Simulation summary

crystal, symmetry, functional, remark, magnetic moment [μB per atom], measured
hexagonal Ce3Al, "P63/mmc, no. 194", vdW-DF2, -, 0.84, -
L21 Ni2HfAl, -, BEEF-vdW, -, 0.00, -
C16 Zr2Ni, I4/mcm, HSE06 hybrid DFT, -, 0.03, -
cubic HgCr2Se4, "Fd-3m, no. 227", DFT (PBE), -, 0.86, "net moment = 0.857 μB/atom (give or take 0.1, at 2 K, by magnetometry, on a single crystal)"
trirutile CoTa2O6, -, r²SCAN0, in its own antiferromagnetic order, 0.00, -
distorted inverse spinel LiCuVO4, -, revPBE+D3, in its own antiferromagnetic order, 0.00, "saturation moment per atom = 0.1643 μB (single crystal, in a saturating field, along c, 1.3 K, pulsed-field magnetisation)"
B2 RuAl, -, r²SCAN-L, -, 0.00, -
rhombohedral CuSiO3·H2O, "R-3, no. 148", rev-vdW-DF2, in its own antiferromagnetic order, 0.00, -
hexagonal GdRu2, "P63/mmc, no. 194", vdW-DF2, -, 2.25, "saturation moment per atom = 2.1 μB (MgZn2 type, 0 K)"
lacunar spinel GaMo4S8, "F-43m, no. 216", SCAN, -, 0.08, -
spinel FeCr2S4, -, RPBE, -, 0.29, "saturation moment per atom = 0.2686 μB (normal spinel, single crystal, 4.2 K, SQUID magnetometry)"
trigonal EuCd2P2, "P-3m1, no. 164", DFT-LDA, -, 1.40, "saturation moment per atom = 1.38 μB (trigonal CaAl2Si2-type, 1.8 K, magnetometry)"